crystal	symmetry	measured	theory	result
α-CdSO4	Pmn21	a = 6.558, b = 4.698, c = 4.719 Å (diffraction, on the paper's own axes)	BEEF-vdW	a 6.602 Å; b 4.897 Å; lattice constant c 4.920 Å
K2S	Fm-3m	a = 7.39 Å (fluorite, X-ray diffraction)	PBEsol	a 7.336 Å
Mn5Si3-type Zr₅Si₃	-	a = 7.87, c = 5.547 Å (impurity-stabilised (C, N, B or O))	r2SCAN+rVV10	a 7.981 Å; lattice constant c 5.556 Å
Nb3Au	Pm-3n	a = 5.21 Å (A15)	LDA	a 5.139 Å
α-cadmium phosphide	P4₂/nmc	a = 8.76, c = 12.31 Å (tetragonal)	revPBE	a 8.946 Å; lattice constant c 12.578 Å
antifluorite magnesium silicide	-	a = 6.35 Å (anti-fluorite, 298 K)	BLYP	a 6.412 Å
praseodymium scandate	Pnma	a = 5.78, b = 8.025, c = 5.608 Å (298 K, diffraction, on the paper's own axes)	LDA	a 5.734 Å; b 7.925 Å; lattice constant c 5.538 Å
FeTi	Pm3̄m	a = 2.979 Å	PBE0	a 3.070 Å
B27 iron monoboride	-	a = 5.51, b = 2.95, c = 4.06 Å (powder, room-temperature XRD, on the paper's own axes)	revPBE+D3	a 5.332 Å; b 2.918 Å; lattice constant c 3.955 Å
C15 lanthanum dialuminide	-	a = 8.18 Å (C15 (Cu2Mg type), diffraction)	revPBE	a 8.196 Å
rock salt hafnium nitride	-	a = 4.512 Å (cubic, 298 K, X-ray diffraction)	PBE	a 4.547 Å
PbBiO2Cl	Cmcm	a = 5.627, b = 12.425, c = 5.575 Å (diffraction, on the paper's own axes)	rev-vdW-DF2	a 5.664 Å; b 12.413 Å; lattice constant c 5.616 Å
lithium metasilicate	Cmc2₁	a = 9.394, b = 5.404, c = 4.649 Å (298 K, diffraction, on the paper's own axes)	r2SCAN+rVV10	a 9.322 Å; b 5.342 Å; lattice constant c 4.647 Å
NiCeC₂	Amm2	a = 3.875, b = 4.548, c = 6.16 Å (orthorhombic NiCeC2-type, 300 K, Amm2 setting, powder XRD, on the paper's own axes)	r2SCAN	a 3.870 Å; b 4.506 Å; lattice constant c 6.047 Å
Heusler InMnNi₂	-	a = 6.069 Å (L21, 298 K)	PBE	a 6.060 Å
Sn₅Ba	P6/mmm	a = 5.368, c = 7.097 Å (hexagonal, AlB2-derived variant, 300 K, powder x-ray diffraction with Si internal standard)	BEEF-vdW	a 5.477 Å; lattice constant c 7.304 Å
rock salt magnesium sulfide	Fm3̄m	a = 5.203 Å (powder, X-ray diffraction)	vdW-DF-cx	a 5.205 Å
CaPtO3	Cmcm	a = 3.126, b = 9.92, c = 7.351 Å (on the paper's own axes)	rVV10	a 3.198 Å; b 9.982 Å; lattice constant c 7.449 Å
alpha-beryllium hydride	-	a = 4.16, b = 9.082, c = 7.707 Å (diffraction, on the paper's own axes)	LDA	a 3.914 Å; b 8.634 Å; lattice constant c 7.433 Å
α-P4S3	Pnma	a = 10.456, b = 9.548, c = 13.625 Å (diffraction, on the paper's own axes)	SCAN	a 10.634 Å; b 9.661 Å; lattice constant c 14.257 Å
B2 CuSc	Pm3̄m	a = 3.257 Å (experimental lattice constant quoted from earlier work)	r2SCAN	a 3.239 Å
CdTmCsTe₃	Cmcm	a = 4.457, b = 16.824, c = 11.696 Å (293 K, diffraction, on the paper's own axes)	revPBE+D3	a 4.399 Å; b 16.737 Å; lattice constant c 11.581 Å
Ba2BiFeS5	Pnma	a = 12.096, b = 8.893, c = 8.824 Å (orthorhombic Pnma, powder, 300 K, synchrotron XRPD Rietveld, on the paper's own axes)	PBE0	a 12.222 Å; b 8.907 Å; lattice constant c 9.029 Å
thulium nickel borocarbide	I4/mmm	a = 3.494, c = 10.613 Å (298 K)	LDA	a 3.422 Å; lattice constant c 10.298 Å
rutile ruthenium dioxide	-	a = 4.51, c = 3.11 Å (tetragonal)	HSEsol	a 4.460 Å; lattice constant c 3.079 Å
natisite-type TiLi₂GeO₅	-	a = 6.611, c = 4.437 Å (X-ray powder diffraction)	RPBE	a 6.696 Å; lattice constant c 4.661 Å
Ta₂Rb₃AsS₁₁	Cc	-	optB88-vdW	a 14.584 Å; b 12.839 Å; lattice constant c 9.636 Å; beta 99.36 degrees
Sc₂CdS₄	Fd3̄m	a = 10.733 Å (spinel)	HSEsol	a 10.673 Å
rhodium	-	a = 3.803 Å (296 K, X-ray diffraction)	AM05	a 3.773 Å
cesium silver indium chloride double perovskite	Fm3̄m	a = 10.469 Å (213 K, diffraction)	AM05	a 10.502 Å
BaV₂O₈Se	Pnma	a = 13.929, b = 5.379, c = 8.985 Å (296 K, diffraction, on the paper's own axes)	vdW-DF-cx	a 13.863 Å; b 5.378 Å; lattice constant c 8.946 Å
AlRe₂	I4/mmm	a = 2.98, c = 9.58 Å (powder)	PBE	a 2.998 Å; lattice constant c 9.654 Å